MACE-MPA-0 (machine-learned potential) predicts that ordered LiAlPI₀.₅Br₀.₅ [P3m1, no. 156] (superlattice with a 1 + 1 repeat) has a maximum phonon frequency at Γ (simulation cell) of 455.7 1/cm.

r2SCAN predicts that alpha-SSn [Pnma, no. 62] has a calculated energy gap of 0.97 eV. As measured, it has a band gap of 1.08 eV (300 K, optical absorption).

PBEsol predicts that LiGaSe2 [P-3m1] has an average electron effective mass of 0.30 mₑ.

optB86b-vdW predicts that a nanosheet of NbOS (two monolayers stacked with a 180° twist, oxygen above sulfur) (remark: doubtful) has an E_vac − E_F of 6.14 eV.

GLLB-SC predicts that a nanosheet of SSeW (parallel bilayer, Se-on-W stacking) has a calculated lowest direct bandgap of 1.466 eV.

PBEsol gives P₂ReW [Pmm2, no. 25] a cell volume per atom of 14.1 A^3/atom.

LDA (VWN) gives a sheet of ZrTiBr2 (two layers, parallel, Br over Br) a near-Fermi-level density of states (DOS, window half-width ≈ 0.2 eV) of 0.603 states/eV per atom.

PBE predicts that a nanosheet of GeSe₂ has an E_vac − E_F of 5.54 eV.

PET-OMat-S (machine-learned potential) gives ordered SnPbSeTe₀.₅S₀.₅ [P4/mmm, no. 123] (superlattice with a 1 + 1 repeat) a cell volume per atom of 29.7 A^3/atom.

PBEsol gives ordered ScVAl₀.₅Ga₀.₅As [P2₁, no. 4] (superlattice with a 2 + 2 repeat) a theoretical density of 5.619 g/cm³, an average nearest-neighbour interatomic distance of 2.555 Å, a lattice parameter along the a axis of 6.702 Å, a unit-cell parameter b of 5.169 Å, a c-axis lattice parameter of 7.479 Å and an angle between the a and c axes of the conventional cell of 90.00 degrees.

MACE-MPA-0 (machine-learned potential) predicts that BiLi₂S₄Sb [Pmma, no. 51] (superlattice with a 2 + 2 repeat) has a cell volume per atom of 22.1 A^3/atom.

r²SCAN+rVV10 gives a nanosheet of ordered In₀.₅Ga₀.₅Se (remark: doubtful: it includes the strain energy of another functional's geometry) a formation energy from the elements of -0.58 eV/atom.

PBEsol predicts that AgBaBi [P6₃/mmc, no. 194] has a cell volume per atom of 32.0 A^3/atom. As measured, it has a volume of 32.39 Å³/atom (diffraction).

PBE gives cubic perovskite BaO₃Zr a lattice parameter along the a axis of 4.231 Å, a theoretical density of 6.063 g/cm³, an average nearest-neighbour interatomic distance of 2.291 Å and an average nearest-neighbor distance around Zr (CN = 6) of 2.116 Å. As measured, BaO3Zr (Pm-3m) has a = 4.19 Å and a density of 6.26 g/cm³ (cubic, theoretical (X-ray) density).

PBEsol predicts that CNZr₃ [R3m, no. 160] has a calculated energy gap of 0.00 eV.

LDA predicts that ordered K₀.₅Na₀.₅LiTe [Pmma, no. 51] (superlattice with a 1 + 1 repeat) (remark: doubtful: it includes the strain energy of another functional's geometry) has a formation energy from the elements of -1.05 eV/atom.